- ZrTa5C6 in Cmmm: DFT (PBEsol) volume 11 Å³ per atom
- tetragonal Sc₃Ru₂Pt in P4/mmm: MACE-MPA-0 (machine-learned potential) volume 17 Å³ per atom
- rhombohedral Pb₃CdSnS₅ in R3m: DFT (r2SCAN) volume 25 Å³ per atom
- trigonal BaBePH in P3m1: rVV10+SOC volume 18 Å³ per atom
- monoclinic InAl₂GaP₃Sb in Pm: MACE-MPA-0+D3(BJ) (machine-learned potential) volume 23 Å³ per atom
- rhombohedral GeSi₆C in R3m: r2SCAN+SOC volume 18 Å³ per atom
- cubic antiperovskite Ca₃SiO: hybrid DFT (HSE06) volume 21 Å³ per atom [experimental value: Ca3SiO (Pnma): volume = 20.98 Å³/atom (diffraction)]
- monoclinic Al₃BNAs₂P in Cm: PET-OMat-S (machine-learned potential) volume 17 Å³ per atom
- monoclinic Cu₄Zn₂SnPbS₈ in Pm: PET-OMAD-S (machine-learned potential) volume 20 Å³ per atom
- Tl3Al3Se4Te2 in Cm: PET-OMAD-S+D3(BJ) (machine-learned potential) volume 28 Å³ per atom
- BaYNO in Pca21: DFT (r2SCAN) volume 21 Å³ per atom
- orthorhombic RaMg₂S₃ in Immm: DFT (r2SCAN) volume 24 Å³ per atom
- monoclinic TaTiP₂ in Pc: PET-OMat-S (machine-learned potential) volume 16 Å³ per atom
- monoclinic CsKAl₂Te₄ in C2: DFT (r2SCAN) volume 40 Å³ per atom
- CaCrNiP2 in F222: DFT (PBEsol) volume 15 Å³ per atom
- tetragonal Pt₈CuAg in P4/m: r2SCAN+SOC volume 15 Å³ per atom
- SrIn2P2 in C2/m: DFT-LDA volume 25 Å³ per atom [experimental value: SrIn2P2 (P63/mmc): volume = 25.86 Å³/atom (90 K, diffraction)]
- trigonal BaSr₂TiAl₂O₉ in P3̄m1: DFT (r2SCAN) volume 12 Å³ per atom
- wurtzite mercury sulfide: MACE-MPA-0 (machine-learned potential) volume 27 Å³ per atom [experimental value: HgS (F-43m): volume = 25.05 Å³/atom (diffraction)]
- tetragonal Pu₂BiSb in P4/mmm: PET-OMat-S (machine-learned potential) volume 32 Å³ per atom
- rhombohedral VMo₂C₂ in R3̄m: PET-OMat-S (machine-learned potential) volume 11 Å³ per atom
- monoclinic Ag₈Ga₃ in C2/m: DFT (r2SCAN) volume 17 Å³ per atom
- rhombohedral Cs₃InF₄ in R3m: DFT (r2SCAN) volume 27 Å³ per atom
- B20 PtAl in P213: HSEsol volume 14 Å³ per atom